Computed values

When SrThBr6 in R-3, no. 148 (in the unit cell of SrThCl6) is calculated with GGA-PBEsol (remark: without LO-TO splitting), the highest optical phonon frequency at Γ is 197 cm⁻¹.
When cadmium sulphide (CdS) in P63mc, no. 186 (at p = 3 GPa) is calculated with r²SCAN (remark: without LO-TO splitting), the highest optical phonon frequency at Γ is 315 cm⁻¹. In the lab, CdS (F-43m) shows a highest zone-centre phonon of 246 cm⁻¹ (film, 4.1 nm, 100 K, in situ resonant Raman).
We ran r²SCAN on In2Sn in P63/mmc (remark: without LO-TO splitting) and found that its highest optical phonon frequency at Γ is 119 cm⁻¹.
We ran r²SCAN on Ga3AlPAs3 in Pmm2 (+1% biaxial strain in the (001) plane) (remark: without LO-TO splitting) and found that its highest optical phonon frequency at Γ is 412 cm⁻¹.